| formula | symmetry | case | measured | functional | volume [Å³/atom] |
|---|---|---|---|---|---|
| AuBiS₂ | P3m1, No. 156 | - | - | PBE+D3(BJ) | 26.3 |
| MgCdZn2O4 | P4mm | - | - | DFT (LDA) | 10.9 |
| ScCu₃In₂O₆ | C2/m, No. 12 | +0.8% (001) biaxial strain | - | DFT-PBEsol | 13.5 |
| ZrTiSi₄ | Pmmn, No. 59 | +2% (010) biaxial strain | - | DFT (LDA) | 15.3 |
| 27R-silicon carbide | - | -0.75% axial strain in the [11̄00] direction | unstrained SiC (27-layer polytype, R3m): volume 10.34 Å³/atom (diffraction) | PET-OMAD-S (machine-learned potential) | 10.3 |
| Hf₂VNi | P4/mmm, No. 123 | - | - | DFT-PBEsol | 16.1 |
| In5AlN2Sb4 | P3m1 | - | - | DFT-PBEsol | 27.1 |
| Al₂SeS | R3m, No. 160 | at 1.5 GPa | - | DFT (LDA) | 21.4 |
| PtNiGeSi | Pm, No. 6 | at 7.5 GPa | - | PET-OMat-S (machine-learned potential) | 13.8 |
| ScYLu₂O₆ | R32, No. 155 | at 3 GPa | - | DFT-PBEsol | 12.9 |
| ScGaO3 | P63/mmc | -2.4% biaxial strain in the (11-20) plane | - | DFT (LDA) | 10.5 |
| Mg4S2SeTe | P3m1 | - | - | DFT-r2SCAN | 26.0 |
| TaSbSe₅ | I4mm, No. 107 | - | - | DFT-PBE | 47.0 |
| TiHfCN | Pm, No. 6 | -0.8% axial strain in the [001] direction | - | DFT-r2SCAN | 10.9 |
| WMo₃Se₅Te₃ | P3m1, No. 156 | - | - | rev-vdW-DF2 | 22.2 |
| MgZnO₂ | P3m1, No. 156 | -1% (0001) biaxial strain | - | PET-OMat-S (machine-learned potential) | 12.2 |
| Ga₂S₂Te | I4₁md, No. 109 | - | - | DFT (LDA) | 24.3 |
| half-Heusler NiMnSb | F4̄3m, No. 216 | +2.4% axial strain in the [001] direction | unstrained NiMnSb (F-43m): volume 17.23 Å³/atom (diffraction) | CHGNet 0.3.0 (machine-learned potential) | 17.4 |
| ZrSSe | P3m1 | - | - | MACE-MPA-0+D3(BJ) (machine-learned potential) | 23.4 |
| Ga₃AlSb₂As₂ | Pmm2, No. 25 | +3% (100) biaxial strain | - | PET-OMat-S (machine-learned potential) | 28.0 |
| Ru₃Si₂ | P6̄m2, No. 187 | - | - | DFT-r2SCAN | 14.6 |
| cesium fluoride (CsF) | P6₃/mmc, No. 194 | - | CsF (Fm-3m): volume 27.11 Å³/atom (diffraction) | DFT (LDA) | 29.6 |
| Sn₄Ge₉Si₃ | P3m1, No. 156 | +3% axial strain in the [0001] direction | - | PW91 | 26.8 |
| MgCdSn₂O₄ | P4mm, No. 99 | - | - | rev-vdW-DF2 | 17.7 |